Computed values

We ran r2SCAN on Pb4Sn2Te3Se3 (space group C2/m) and found that its volume is 31.3 Å³ per atom.

We ran PET-OMAD-S (machine-learned potential) on Ag4Al7 (space group C2/m) and found that its volume is 16.2 Å³ per atom.

When Ba2S3SeTi (space group Immm) is calculated with r2SCAN, the volume is 26.7 Å³ per atom.

We ran r2SCAN on Cs2Se3SnTeZn (space group Cm) and found that its volume is 34.5 Å³ per atom.

We ran r2SCAN+D3(BJ) on MgZnGa (space group P-6m2) and found that its volume is 16.9 Å³ per atom.

When NaRbS2Zn (space group C2/c) is calculated with r2SCAN, the volume is 25.4 Å³ per atom.

When AsHfNi4P3TiZr (space group Pm) is calculated with r2SCAN, the volume is 14.3 Å³ per atom.

We ran MACE-MPA-0 (machine-learned potential) on ordered AcOBr0.75Cl0.25 (space group I4mm) and found that its volume is 23.0 Å³ per atom.

When Bi2F8Zn (space group C2/m) is calculated with r2SCAN, the volume is 14.4 Å³ per atom.

When ordered Sr0.75Ca0.25O (space group Pm-3m) is calculated with PBEsol, the volume is 16.2 Å³ per atom.

We ran PBEsol on CoGa5LaNi (space group Imm2) and found that its volume is 16.5 Å³ per atom.

When Co2MnNi12 (space group C2/m) is calculated with MEAM (force field), the volume is 11.0 Å³ per atom.

We ran HSE06 on BaOSSr (space group I-4m2) and found that its volume is 25.1 Å³ per atom.

We ran r2SCAN on CoLa4Sb2 (space group Cmmm) and found that its volume is 29.9 Å³ per atom.

When TaMoN2 (space group P-3m1) is calculated with MACE-MPA-0 (machine-learned potential), the volume is 10.5 Å³ per atom.

When ScSe2Y (space group R3m) is calculated with PET-OMat-S (machine-learned potential), the volume is 22.5 Å³ per atom.

We ran SG4 on Ca6SSe3Te2 (space group C2/m) and found that its volume is 26.8 Å³ per atom.

We ran PBEsol on IrRhTa (space group P63/mmc) and found that its volume is 15.0 Å³ per atom.

We ran N12 on ordered PbSnSTe0.5Se0.5 (space group C2/m) (remark: doubtful: the cells may differ in a second way, such as a distortion that only some of them made, so their differences needn't come from the stated change) and found that its volume is 28.2 Å³ per atom.

We ran r2SCAN on CHfNZr (space group P3m1) and found that its volume is 12.3 Å³ per atom.

When Al2O3 (R-3c) is measured, the volume is 8.50 Å³/atom (diffraction). When Al2O3 (space group P21/c) is calculated with SevenNet-0 (machine-learned potential), the volume is 9.8 Å³ per atom.

We ran PET-MAD-S 1.6 (machine-learned potential) on Rb2TeBr3ClI2 (space group Cm) and found that its volume is 38.1 Å³ per atom.

We ran r2SCAN on S2TeY2 (space group Immm) and found that its volume is 30.3 Å³ per atom.

We ran EAM (force field) on ordered Zr1.5Ti2.5CoAg3 (space group I4mm) (remark: doubtful: it relaxed to a cell whose proportions differ from the given one's by over 8%) and found that its volume is 17.6 Å³ per atom.

When BiLaO6SrZr (space group R3) is calculated with PBEsol, the volume is 15.7 Å³ per atom.

We ran PBEsol on GaB2As2Sb (space group Imm2) and found that its volume is 17.4 Å³ per atom.

When Al4Au4SrY3 (space group Pm) is calculated with PBEsol, the volume is 20.9 Å³ per atom.

When Ga3Mg4Pt2 (space group C2/m) is calculated with r2SCAN, the volume is 17.8 Å³ per atom.

When Be2SSe4Zn3 (space group Cm) is calculated with r2SCAN, the volume is 19.7 Å³ per atom.

When MgO4SnZn (space group Imma) is calculated with PBEsol, the volume is 11.7 Å³ per atom.

We ran r2SCAN on ErNi6Si4Y (space group P6/mmm) (remark: not the ground state; doubtful) and found that its volume is 13.7 Å³ per atom.

We ran PBEsol on Ag3Ga2Sr (space group C2/m) and found that its volume is 20.7 Å³ per atom.